{"formula": "hexagonal PdCaO₃", "sg": "P6₃mc, hexagonal", "xc": "r²SCAN", "volume [Å3/atom]": 13}
{"formula": "hexagonal AlGaZr₆", "sg": "P6̄m2, hexagonal", "xc": "r²SCAN", "resistivity ρ at 300 K [micro-ohm cm]": 63}
{"formula": "tetragonal RaTe₃", "sg": "P4̄2₁m, tetragonal", "xc": "r²SCAN", "C44 [GPa]": 19.10, "Voigt-Reuss-Hill Poisson ratio ν_VRH": 0.230, "isotropic aggregate V_P [km s⁻¹]": 2.641, "transverse acoustic velocity v_T in polycrystalline form [km s⁻¹]": 1.564, "Debye temperature derived from elastic moduli [K]": 153.2}
{"formula": "cubic Pd₂Si", "sg": "Fm3̄m, cubic", "xc": "HSE06", "remark": "without LO-TO splitting", "top zone-centre optical mode [1/cm]": 317}
{"formula": "trigonal Al₂SrC₂", "sg": "P3̄m1, trigonal", "xc": "AK13", "average electronic part of the relative permittivity": 7.967, "directionally averaged long-wavelength refractive index": 2.823, "birefringence Δn (n_e − n_o)": 0.111}
{"formula": "Rb3K3Te2SSe3", "sg": "R3", "xc": "r²SCAN+D3(BJ)-ATM", "formation enthalpy [eV/atom]": -1.1}
{"formula": "AlB2-type ZrB2", "sg": "P6/mmm", "case": "+1.5% shear strain between [0001] and [1-100]", "xc": "r²SCAN", "remark": "without LO-TO splitting", "top zone-centre optical mode [1/cm]": 770}
{"formula": "delafossite GaAgO₂", "sg": "R3̄m, rhombohedral", "case": "(0001) biaxial strain, ε = -3%", "xc": "r²SCAN", "volume [Å3/atom]": 11, "measured": "unstrained GaAgO2 (Pna21): volume 13.59 Å³/atom (293 K, diffraction)"}
{"formula": "cubic Co₂MnGe", "sg": "Fm3̄m, cubic", "case": "at 2.5 GPa", "xc": "r²SCAN", "N(E) within ~0.2 eV of E_F [states/eV per atom]": 0.313, "average Fermi velocity [10⁵ m/s]": 5.441, "spin polarisation in the vicinity of the Fermi level [%]": 81.39, "largest on-site spin moment [Bohr magnetons]": 3.226, "measured": "Co2MnGe (L21, Fm-3m) at ambient pressure: ordered moment 3.6 μB (for Mn)"}
{"formula": "ZnGeO₃ ilmenite", "xc": "HSE06+BSE", "n_BSE(589 nm)": 2.014}
{"formula": "SrYScTe4", "sg": "P2/m", "xc": "r²SCANh", "remark": "doubtful: it includes the strain energy of another functional's geometry", "mixing enthalpy with respect to P2/m SrY₂Te₄ and P2/m SrSc₂Te₄ [meV per atom]": 2.250}
{"formula": "RbKPb2S3", "sg": "Cm", "xc": "PBEsol", "directionally averaged hole effective mass (harmonic mean) [m₀]": 0.506, "G_VRH [GPa]": 8.40, "aggregate Young's modulus Y (VRH) [GPa]": 21.51, "ω_max(Γ) of the simulation cell [1/cm]": 250.8, "Voigt-Reuss-Hill Poisson ratio ν_VRH": 0.281, "isotropic aggregate V_P [km s⁻¹]": 2.448}
{"formula": "tetragonal HfNa₂BrI₅", "sg": "I4mm, tetragonal", "xc": "PBEsol", "volume [Å3/atom]": 43}
{"formula": "orthorhombic Al₅Cu₃", "sg": "Fmm2, orthorhombic", "case": "lattice parameters set to Ag₃Al₅ values", "xc": "LAK", "N(E) within ~0.2 eV of E_F [states/eV per atom]": 0.367}
{"formula": "tetragonal MoTa₂Si", "sg": "P4₂/mmc, tetragonal", "xc": "PBEsol", "N(E) within ~0.2 eV of E_F [states/eV per atom]": 0.450, "G_VRH [GPa]": 125.2, "aggregate Young's modulus Y (VRH) [GPa]": 318.1, "C11 [GPa]": 432.9, "C12 [GPa]": 129.5, "C13 [GPa]": 125.6}
{"formula": "Nb6W", "sg": "C2/m", "xc": "GFN1-xTB (tight binding)", "G_VRH [GPa]": 47.43, "aggregate Young's modulus Y (VRH) [GPa]": 124.2, "Voigt-Reuss-Hill Poisson ratio ν_VRH": 0.309, "isotropic aggregate V_P [km s⁻¹]": 4.244, "transverse acoustic velocity v_T in polycrystalline form [km s⁻¹]": 2.231, "Debye temperature derived from elastic moduli [K]": 281.1}
{"formula": "monoclinic Hf₂ZrCaO₇", "sg": "C2, monoclinic", "case": "(001) biaxial strain, ε = +1%", "xc": "PBEsol", "frequency of the lowest Γ-point optical mode (negative values denote imaginary frequencies) [1/cm]": 51.59}
{"formula": "rhombohedral PbVO₂", "sg": "R3̄m, rhombohedral", "xc": "LDA+U", "volume [Å3/atom]": 14}
{"formula": "orthorhombic PtTa", "sg": "Cmcm, orthorhombic", "xc": "LDA", "calculated E_gap [eV]": 0.0, "measured": "PtTa (phase not stated): band gap 0 eV (a metal, no gap)"}
{"formula": "rhombohedral Ga₃InTe₂Se₂", "sg": "R3m, rhombohedral", "xc": "rVV10", "formation enthalpy [eV/atom]": -0.4}
{"formula": "tetragonal Ga₂Hf₆C", "sg": "P4/mmm, tetragonal", "xc": "HSE12s", "N(E) within ~0.2 eV of E_F [states/eV per atom]": 0.694}
{"formula": "CoVO3", "sg": "Cmcm", "xc": "HISS", "frequency of the lowest Γ-point optical mode (negative values denote imaginary frequencies) [1/cm]": 84.32}
{"formula": "orthorhombic Ru₆Mo₂CrSi₃", "sg": "Immm, orthorhombic", "xc": "r²SCAN", "remark": "doubtful: it relaxed to a cell whose proportions differ from the given one's by over 8%", "volume [Å3/atom]": 13}
{"formula": "orthorhombic Mo₃Ta", "sg": "Immm, orthorhombic", "xc": "HSE06", "N(E) within ~0.4 eV of E_F [states/eV per atom]": 0.405}
{"formula": "tetragonal AuPtPd₂", "sg": "P4/mmm, tetragonal", "xc": "PBEsol", "Debye temperature derived from elastic moduli [K]": 240.6}
{"formula": "cubic perovskite FeSrO₃", "sg": "Pm3̄m, cubic", "xc": "PBEsol+DMFT", "long-time d-shell moment in the paramagnet (maximum over sites) [Bohr magnetons]": 3.703, "largest instantaneous d-shell magnetic moment [Bohr magnetons]": 3.870}
{"formula": "hexagonal InLaO₃", "sg": "P6₃/mmc, hexagonal", "case": "at 16 GPa", "xc": "PBEsol", "remark": "without LO-TO splitting", "top zone-centre optical mode [1/cm]": 702}
{"formula": "trigonal In₃NPAs", "sg": "P3m1, trigonal", "xc": "r²SCAN", "formation enthalpy [eV/atom]": -0.1}
{"formula": "tetragonal Rh₂LaB₂N", "sg": "I4/mmm, tetragonal", "xc": "HSE06", "volume [Å3/atom]": 12}
{"formula": "monoclinic CuLa₃O₆", "sg": "P2/m, monoclinic", "xc": "HSE06", "calculated E_gap [eV]": 2.3}
{"formula": "rock-salt SnAs", "sg": "Fm3̄m, cubic", "case": "at 3 GPa", "xc": "PBEsol", "a [Å]": 5.644, "ρ_calc [g/cm3]": 7.152, "mean nearest-neighbour distance [Å]": 2.822, "minimum first-shell distance around As [Å]": 2.822, "d_max from As to its first coordination shell [Å]": 2.822, "ΔV/V_0 [%]": -3.685, "measured": "SnAs (Fm-3m) at ambient pressure: a = 5.724 Å (powder X-ray diffraction)"}
{"formula": "hexagonal GaCuMg", "sg": "P6̄2m, hexagonal", "case": "lattice parameters set to MgCuAl values", "xc": "optB86b-vdW", "N(E) within ~0.2 eV of E_F [states/eV per atom]": 0.336}